Simulation summary

* Nb4ZnC2As (space group P-6m2), (0001) plane strained biaxially by +1.5%: DFT-r2SCAN V/N 14.7 Å3/atom
* gamma-silicon nitride (space group Fd-3m), (111) plane strained biaxially by -1.5%: DFT-PBEsol strong optical absorption onset E_onset at 10 μm⁻¹ 5.842 eV, reflectivity at 589 nm 16.34 %, real refractive index (589 nm) 2.357, imaginary part of the refractive index at 589 nm 0.000, real refractive index (193 nm) 3.060, imaginary part of the refractive index at 193 nm 0.348; vs measured: unstrained Si3N4 (amorphous): refractive index 2.05 (298 K)
* AlCo3Ag (space group R3m): BEEF-vdW electronic density of states near the Fermi level (within about 0.2 eV) 0.944 states/eV per atom, spin polarization near the Fermi level -60.38 %, largest single-site spin moment (m_max) 1.802 μB
* Sr2SiCN4 (space group C2/m), (001) plane strained biaxially by -2.4%: DFT-PBEsol longest C–neighbour distance in the first coordination sphere 1.240 Å, out-of-plane strain normal to (001) 6.056 %
* Sr4OSe3 (space group P4/mmm): r2SCAN-L theoretical bandgap 1.98 eV
* Sr2TiMoO6 (space group Fm-3m): DFT-PBEsol theoretical bandgap 0.00 eV
* TaMnIr6 (space group P4/mmm): DFT-PBEsol net magnetic moment μ 0.33 μB per atom
* Ca2MgAg4Al3 (space group P-4m2): DFT-PBEsol formation energy -0.26 eV per atom
* YRh2B2C (space group I4/mmm), external pressure of 20 GPa: PET-OMat-S (machine-learned potential) (remark: without LO-TO splitting) maximum zone-center phonon frequency (no LO-TO splitting) 1389 cm^-1
* Sn3CGe2 (space group P-4m2), -0.75% strain applied along the [001] axis: DFT-PBEsol electronic density of states near the Fermi level (within about 0.4 eV) 0.166 states/eV per atom, strain energy 0.318 meV per atom, uniaxial stress (tension positive) -0.501 GPa
* Ti2PdNiSi4 (space group Pm), -2.4% strain applied along the [010] axis: r2SCAN+rVV10 V/N 13.6 Å3/atom
* AuAlSe2 (space group I-42d): PET-MAD-S 1.6 (machine-learned potential) formation energy -0.56 eV per atom
* CsAu (cesium auride) (space group Pm-3m), external pressure of 2 GPa: DFT-PBEsol V/N 32.8 Å3/atom; vs measured: CsAu (Pm-3m) at ambient pressure: volume 38.60 Å³/atom (293 K, diffraction)
* body-centered cubic silver, +2.4% strain applied along the [001] axis: DFT (LDA) theoretical bandgap 0.00 eV; vs measured: unstrained Ag (Fm-3m): band gap 0 eV (a metal, no gap)
* InYO2 (space group Pmmm): DFT-HSE06 theoretical bandgap 0.00 eV
* PbSi6CGe6 (space group Cm): DFT-HSE06 (remark: doubtful: it includes the strain energy of another functional's geometry) formation energy 0.22 eV per atom
* CoPtPb8 (space group C222): PET-OMat-S (machine-learned potential) formation energy 0.02 eV per atom
* MnRuRhGe (space group F-43m), (001) plane strained biaxially by -2%: DFT (LDA) element-resolved orbital moment for the most magnetic element 0.043 μB, strain energy 10.31 meV per atom, average in-plane normal stress (+ tensile, − compressive) -5.873 GPa
* K3NaAg2SbBi (space group P1): MS-B86bl theoretical bandgap 1.21 eV
* Sr2LiAl7 (space group P-4m2): MACE-MPA-0 (machine-learned potential) bulk modulus B0 49 GPa
* Lu2SnO (space group P4/nmm): SevenNet-l3i5 (machine-learned potential) V/N 20.4 Å3/atom
* Ru2B3 (space group P63/mmc), +3.38% shear strain between [11-20] and [0001]: DFT-PBEsol electronic density of states near the Fermi level (within about 0.2 eV) 0.201 states/eV per atom, strain energy 6.932 meV per atom, shear stress 7.091 GPa
* Al3TeSe2 (space group C2/m): HSE06+D3 theoretical bandgap 2.42 eV
* Hf8Co4SnSb3 (space group Cm): DFT-r2SCAN electronic density of states near the Fermi level (within about 0.4 eV) 0.620 states/eV per atom
* SiSe2 (silicon diselenide) (space group P-3m1): HSE06+D3(BJ) strong optical absorption onset E_onset at 10 μm⁻¹ 2.576 eV, reflectivity at 589 nm 28.34 %, real refractive index (589 nm) 3.272, imaginary part of the refractive index at 589 nm 0.115, real refractive index (193 nm) 2.895, imaginary part of the refractive index at 193 nm 2.775
* Ba4SbO6 (space group R-3c): DFT-HSE06 (remark: without LO-TO splitting) maximum zone-center phonon frequency (no LO-TO splitting) 408 cm^-1
* Ba2SnZr3O9 (space group P4/mmm), lattice fixed to that of Pb2SnZr3O9: DFT-r2SCAN theoretical bandgap 3.59 eV
* Ca3In2O5Se (space group P4/mmm): DFT-r2SCAN theoretical direct gap Eg,dir 1.679 eV
* Co5Al4 (space group I4/mmm), (001) plane strained biaxially by -4.5%: PBEsol+DMFT largest long-lived d-shell local moment in the paramagnetic state 0.393 μB, instantaneous d-shell moment (maximum over sites) 1.416 μB, effective mass enhancement 1.692
* SrPb2As2 (space group P-3m1): DFT-r2SCAN elastic modulus C13 26.44 GPa, elastic modulus C33 44.28 GPa, elastic modulus C44 19.41 GPa, Poisson's ratio νH in the Hill approximation 0.423
* C10H22 (decane) (space group P-1): rVV10 formation energy -0.23 eV per atom
* V8Pt (space group I4/mmm): SevenNet-l3i5 (machine-learned potential) formation energy -0.14 eV per atom